KO3Cl (space group R3m)
functional: DFT (PBE)
calculated band gap E_g: 5.25 eV
observed: KO3Cl (P21/m): band gap = 8.0 eV (reflection and photoemission yield spectra)

Ge4S2SeTe (space group Pm)
functional: HSE06@PBE
calculated band gap E_g: 1.02 eV